Formula & Space group & System & Theory & Remark & top zone-centre optical mode [cm-1] & observed \\
\hline
Ga$_{3}$AlNAs$_{3}$ & Pm & - & GFN1-xTB (tight binding) & without LO-TO splitting & 377 & - \\
CuNi4Al5 & P4/mmm & - & DFT-PBEsol & without LO-TO splitting & 377 & - \\
K2TeBr4I2 & I4/m & - & DFT-PBEsol & without LO-TO splitting & 182 & - \\
CaLaCoGa & F$\bar{4}$3m & - & DFT-PBEsol & not the ground state; without LO-TO splitting & 194 & - \\
LiIrTe2 & P-3m1 & - & BEEF-vdW & doubtful: the differences between the cells may be largely numerical noise or rounding; without LO-TO splitting & 304 & - \\
NbRuRhAl & I-4m2 & - & DFT-PBEsol & without LO-TO splitting & 313 & - \\
Nb$_{3}$Al$_{5}$As & C2 & - & DFT-PBEsol & without LO-TO splitting & 359 & - \\
MgCoGe & P4/nmm & - & PET-OMAD-S (machine-learned potential) & without LO-TO splitting & 294 & - \\
Al$_{4}$AsSb$_{3}$ & I$\bar{4}$2m & - & DFT (LDA) & without LO-TO splitting & 357 & - \\
SiSSe & C2/m & at 4 GPa & PET-OMat-S+D3(BJ) (machine-learned potential) & without LO-TO splitting & 578 & - \\
Au$_{5}$Ge & C2/m & - & DFT-PBEsol & without LO-TO splitting & 137 & - \\
fluorite-type PtSn2 & Fm-3m & -1.2% biaxial strain in the (110) plane & PET-OMAD-S (machine-learned potential) & without LO-TO splitting & 148 & - \\
GeSi$_{3}$C$_{6}$ & Cm & pressurized to 5 GPa & DFT-PBEsol & without LO-TO splitting & 1098 & - \\
RhCo$_{3}$Zn$_{4}$ & P4/mmm & - & PET-OMat-S (machine-learned potential) & without LO-TO splitting & 265 & - \\
MgGa$_{2}$O$_{4}$ & Cmcm & - & r2SCAN+D4 & without LO-TO splitting & 728 & MgGa2O4 (alloy, Fd-3m): highest zone-centre phonon 744 cm⁻¹ (Raman) \\
AgCu$_{2}$Al$_{3}$ & P$\bar{3}$m1 & - & DFT-PBEsol & without LO-TO splitting & 304 & - \\
SrTiF$_{6}$ & R$\bar{3}$m & -2.25% biaxial strain in (0001), no Poisson relaxation & DFT (r2SCAN) & without LO-TO splitting & 655 & - \\
SrGe$_{2}$I$_{6}$ & C2/m & - & rVV10 & without LO-TO splitting & 155 & - \\
W$_{3}$Pd & Pm$\bar{3}$n & - & DFT-PBEsol & without LO-TO splitting & 248 & - \\
Cd4S3Te & Amm2 & - & Stillinger-Weber (force field) & without LO-TO splitting & 367 & - \\
Al$_{4}$SbP$_{3}$ & P2$_{1}$ & using the Al$_{4}$SbAs$_{3}$ cell parameters & PET-OMAD-S+D3(BJ) (machine-learned potential) & without LO-TO splitting & 399 & - \\
NbB$_{2}$ & P6$_{3}$/mmc & - & DFT (r2SCAN) & without LO-TO splitting & 865 & - \\
Sn$_{2}$Ge$_{2}$S$_{3}$Se & Cm & - & DFT (r2SCAN) & doubtful: it relaxed to a cell whose proportions differ from the given one's by over 8%; without LO-TO splitting & 251 & - \\
O1 P2 S1 Se1 & No. 1 & at the lattice parameters of As2OSeS & hybrid DFT (HSE06) & without LO-TO splitting & 904 & - \\